DFT results

Formula & Space group & Case & Functional & Remark & Result & expt. \\
\hline
AgLi$_{2}$Sn & Fm$\bar{3}$m, cubic & - & r²SCAN & the lattice has imaginary phonons at 295 K in one or more functionals & lattice parameter a 6.482 Å & a = 6.565 Å (diffraction) \\
α-quartz O$_{2}$Si & P3$_{2}$21, trigonal & $\mathrm{Al_{Si}}$-$\mathrm{Al_{Si}}$, charge -1, spin 1/2, about C1 symmetry, nucleus: O with 2 Al at 1.81 to 1.82 Å, with the most spin & r2SCAN on HSE06 geometries & in a test radical the isotropic part was over 25% off the all-electron value & isotropic part of the ¹⁷O hyperfine tensor -92.5 MHz; anisotropic ¹⁷O hyperfine coupling constant b (A∥ = a + 2b) -122 MHz & - \\
bare Ru(0001) & - & Cl atom (in Cl3Si; bonded to Si, and to Ru of the surface; one of 2 alike) of reacted SiCl4 (split into Cl3Si (on Ru) and Cl (on Ru)), coverage 0.99 per nm² & RPBE ΔSCF on r2SCAN+rVV10 geometries & not checked against measurements; other products may be lower & Cl 2p3/2 BE shift (after adding the work function of the surface without adsorbates, reference: Cl attached to Si in SiCl$_{4}$ vapor) -2.58 eV & - \\
4H-CSi & - & $\mathrm{Ir_{Si}}$, at the h site of Si, total magnetic moment 1 μ_B for q = 0 and 2 μ_B for q = -1 & DD-r2SCAN & such barriers missed their lab check, and real ones can be far lower & Marcus barrier height for electron trapping at the defect with charge 0 0.47 eV & - \\
a-InZnO (In:Zn = 1:3) & - & Zn atom (bonded to 4 O; 3.82 Å from the defect) at an O vacancy (charge +2; the missing O was bonded to 1 In and 3 Zn; nearest metals In at 2.1 Å, Zn at 2.3 Å, Zn at 2.7 Å, Zn at 3.1 Å and Zn at 3.2 Å) & HSE06 on r2SCAN geometries & such values missed their lab check; a learned potential made the glass & ⁶⁷Zn quadrupole coupling constant (C_Q) 16.7 MHz & - \\
w-AlN & - & $\mathrm{As_{N}}$, charge +1, spin 1/2, about C3v symmetry, nucleus: Al with 4 N at 1.90 to 1.91 Å, 3.13 Å from the atom with the most spin & r2SCAN on HSE06 geometries & the isotropic part lacks core polarization & isotropic component of the aluminum-27 hyperfine interaction 4.96 MHz; axial part b of the aluminum-27 hyperfine interaction (A∥ = A$_{iso}$ + 2b) 0.15 MHz & - \\
single gas-phase pair of neutral Ca and Cs atoms & - & lowest state found, referenced to the free atoms & scalar-relativistic PBE0 & not checked against measurements & interaction energy at a separation of 0.6 Å 1057.5 eV; interaction energy at a separation of 0.7 Å 638.3 eV; interaction energy at a separation of 0.8 Å 413.3 eV; interaction energy at a separation of 0.9 Å 281.3 eV; interaction energy at a separation of 1 Å 195.6 eV; interaction energy at a separation of 1.1 Å 135.5 eV & - \\
bare Ir(111) & - & surface Ir atom (bonded to 9 Ir, and to O and Ru of the adsorbate; 0.1 Å above the adsorbate-free surface's top heavy atom) beside reacted RuO4 (split into O3Ru (on Ir) and O (on Ir)), coverage 0.98 per nm² & RPBE ΔSCF on r2SCAN+rVV10 geometries & its lab check passed, but had no case like this; other products may be lower & Ir 4f7/2 BE (vs. E$_{F}$, one-point calibration to experiment) 60.70 eV; ΔE$_{B}$(Ir 4f7/2) relative to the substrate line -0.11 eV & - \\
single gas-phase pair of neutral Si and Lu atoms & - & lowest state found, referenced to the free atoms & scalar-relativistic PBE0 & not checked against measurements & interaction energy at a separation of 0.25 Å 9381.7 eV; interaction energy at a separation of 0.3 Å 5936.5 eV; interaction energy at a separation of 0.35 Å 3950.1 eV; interaction energy at a separation of 0.4 Å 2741.1 eV; interaction energy at a separation of 0.45 Å 1955.9 eV; interaction energy at a separation of 0.5 Å 1415.9 eV & - \\
scandium-doped HfO$_{2}$, antipolar orthorhombic phase (Pbca), 18.8% of cation sites doped, 4.69% of oxygen sites vacant as compensation & - & fully relaxed, single Hf$_{26}$Sc$_{6}$O$_{61}$ SQS & HSE06 on r2SCAN+rVV10 geometries & not checked against measurements; the polar phase is strongly distorted; a more distorted form of the stress-free polar phase is lower & ΔE vs. Pca2_1 -6.0 meV per formula unit & - \\
isolated Ir_ad on Cu(110) (biaxial tension, ε = 1.5%) & - & - & GGA-PBEsol & the same calculation in r2SCAN+rVV10 missed its lab check on metal adatoms; the adatom is metastable, as it's lower once it enters or rearranges the surface & E$_{b}$ of the adatom relative to the free atom (negative = bound) -6.315 eV & - \\
gas-phase ion-pair formation e⁻ + CuH(dmap) → CuH⁻ + dmap⁺ (rearranged) + e⁻ & - & dmap: 1-dimethylamino-2-propoxo & r2SCAN-D4//ωB97X-D3(BJ) & not checked against measurements & thermochemical threshold at 0 K 7.35 eV & - \\
rutile TiO2 with 1 Ga for Ti and 1 Cl for O in 8 formula units & - & lowest arrangement found, stress-free, space group Cm, the ideal rutile cell's axes a ≤ b & PBEsol on r2SCAN+rVV10 geometries & not checked against measurements & mean Born effective charge Z*$_{aa}$ of O -2.72 e; mean oxygen dynamical effective charge along the b axis -2.72 e; mean O Born charge Z* parallel to the c axis -3.36 e; mean Born effective charge Z*$_{aa}$ of Cl -1.32 e; mean chlorine dynamical effective charge along the b axis -1.32 e; mean Cl Born charge Z* parallel to the c axis -1.34 e & - \\
single O-for-Ti substitution 0.6 Å deep in the Si/Ti-terminated C54-TiSi$_{2}$(131) slab & - & O relaxes to an off-site position, axes chosen so that a < b < c & BEEF-vdW on rescaled rev-vdW-DF2 geometries & the same calculation in rev-vdW-DF2 missed its lab check on pure metals; metastable, as the impurity lies lower away from the site & substitutional formation energy E$_{f}$ (μ_O from gaseous H$_{2}$O minus H$_{2}$, μ_Ti from bulk solid Ti) 1.33 eV; segregation energy E$_{seg}$ with respect to the same type of site at a depth of 4.6 Å (negative if this site is favoured) -2.28 eV & - \\
La$_{2}$O$_{3}$(0001) (hexagonal phase, clean surface) & - & surface O atom (bonded to La, and to Mo of the adsorbate; 1.8 Å above the adsorbate-free surface's top heavy atom) beside the adsorbed product of the step MoO2Cl2 → MoO2Cl* + Cl*, coverage 0.83 × 10¹⁴ cm⁻² & PBEsol ΔSCF on r2SCAN+rVV10 geometries & its lab check passed, but had no case like this; the product may have lower forms; a little less sure, as it converged slowly & O 1s binding energy (referenced to the vacuum level of the adsorbate-free surface, calibrated to one measured line) 534.49 eV & - \\
zircon (O$_{4}$SiZr) & - & $\mathrm{V_{Zr}}$, charge state -2 & r²SCAN & such values missed their lab check & O 1s initial-state CLS (binding-energy scale, perfect-crystal reference) of one atom at a distance of 1.9 Å from the defect centre 1.60 eV; average initial-state O 1s core-level shift (CLS, binding-energy scale) from pristine bulk for 2 atoms in the shell 2.2 Å from the defect center, lower in value of the shell's 2 environments -1.86 eV; O 1s BE(defective) − BE(pristine), initial state only, single atom, higher-valued of 2 kinds of site at 2.2 Å from the defect centre -1.57 eV; O 1s initial-state CLS (binding-energy scale, perfect-crystal reference) of one atom at a distance of 2.3 Å from the defect centre 2.05 eV; O 1s initial-state CLS (binding-energy scale, perfect-crystal reference) of one atom at a distance of 2.4 Å from the defect centre -1.21 eV; O 1s initial-state CLS (binding-energy scale, perfect-crystal reference) of one atom at a distance of 2.5 Å from the defect centre -1.63 eV & - \\
Si$_{3}$N$_{4}$/Al$_{0.25}$Ga$_{0.75}$N system (polar Al$_{0.25}$Ga$_{0.75}$N orientations) & - & N atom (bonded to 3 Si at 1.65 to 1.76 Å; 3.0 Å from the defect's centre; 5.5 Å into the amorphous Si3N4 from the interface at the metal face (0001) of Al0.25Ga0.75N) at an N vacancy (charge +1; 3.4 Å into the amorphous Si3N4 from the interface at the metal face (0001) of Al0.25Ga0.75N) in a stack & HSE06 ΔSCF & atoms' shifts narrowly missed their lab check; one small model of the interface; includes this model's interface dipole & ΔBE(N 1s) vs. the interior average of defect-free Al$_{0.25}$Ga$_{0.75}$N 0.47 eV & - \\
gas-phase reaction CH3CH2CH2CH2CH3 → CH3CH2CH2 + C2H5 & - & - & optB88-vdW//PBE0-D3(BJ) & - & reaction enthalpy Δ$_{r}$H at T = 298 K 349.0 kJ/mol & - \\
a Si dangling bond (backed by three Si) near the interface of HfO2/SiO2 on Si(001) & - & 0.4 Å into the Si from interface 1, the upper (001) face of Si against SiO2, total charge +1, reaction: Si-H + H on an anion → bare Si + H2 & HISS & one path at one site in one model; the reactants have a lower arrangement; the same calculation in HSE06 missed its lab check & IS energy vs. isolated DB⁰ + H$_{2}$(g) + h⁺ at the Si VBM -0.60 eV & - \\
[AuCl(H$_{2}$O)$_{3}$]2+ (solvent: water) & - & square planar, spin multiplicity 1 & ωB97M-V/SMD//B3LYP-D4 with no outer waters & - & IAO charge on Au 1.47 e; partial charge of the coordinated chlorine atom in the intrinsic atomic orbital basis -0.36 e; mean IAO charge of the aqua ligands 0.30 e; IAO charge on the most positive H 0.481 e & - \\
neutral complex [WOF(OH)$_{2}$(H$_{2}$O)$_{2}$] in water & - & distorted octahedral, S = 1/2 & B3LYP-D4/C-PCM with no outer waters & - & d(W–F) 1.982 Å; tungsten–oxo bond distance 1.723 Å; shortest tungsten–hydroxide bond length 1.947 Å; maximum W–OH bond distance 1.967 Å; shortest W–OH2 bond length 2.192 Å; longest W–O(H2O) bond 2.369 Å & - \\
the aqueous equilibrium [TeO(OH)5]⁻ + C2H5NO2 ⇌ [TeO(C2H4NO2)(OH)4]⁻ + H2O & - & ligand, in any protonation state: glycinate & DLPNO-CCSD(T)/CBS//B3LYP-D4 plus ωB97M-V/SMD solvation with no outer waters & not checked against measurements, and ωB97M-V/SMD's mean absolute error on binding constants is 8.1 log units & log_10 K (25 °C) -2.6 & - \\
gaseous SnCl3(NHiPr) & - & - & PBE0-D3(BJ) & - & molecular dipole moment 3.47 D; HOMO energy, E$_{HOMO}$ -7.64 eV; calculated HOMO–LUMO gap 5.39 eV; zero-point vibrational energy 299.8 kJ/mol; standard absolute molar entropy, 298 K 466 J/(mol K); harmonic frequency of the strongest IR band 392 1/cm & - \\
a-Si$_{2}$N$_{2}$O & - & reaction Si-O + HF → Si-F + H-O of one molecule with one Si-O bond, one typical bond, r = 1.64 Å, θ(Si–O–Si) = 114°, nearest neighbors of attacked Si: 1 O and 3 N, of leaving O: 2 Si & PBE0-D3(BJ) on r2SCAN+rVV10 geometries & barely checked against measurements; a learned potential made the glass; probably about 0.2 eV too low, to judge by coupled cluster on molecules; the attacked bond doesn't fully break & ΔE‡ (relative to the separated gas molecule and glass) 1.87 eV; activation energy relative to the molecule's lowest-energy state next to the bond 1.89 eV & - \\